Simulation summary

Task: estimate the LDA result for Nb4WCN4 (space group P3m1).
Answer: V/N 11 Å³ per atom

Task: estimate the PBEsol result for hexagonal cadmium telluride (CdTe) (space group No. 181) (under uniaxial strain of +2% in the [0001] direction).
Answer: V/N 31 Å³ per atom
When unstrained CdTe (F-43m) is measured, the volume is 34.01 Å³/atom (diffraction).

Task: estimate the PET-OMat-S (machine-learned potential) result for monoclinic InGa$_5$N$_6$ (space group No. 8) (-2% (001) biaxial strain).
Answer: V/N 12 Å³ per atom

Q: What does SevenNet-0 (machine-learned potential) give for rhombohedral copper scandium oxide?
A: The V/N is 13 Å³ per atom.
Experiment gives CuScO2 (R-3m) a volume of 12.75 Å³/atom (diffraction).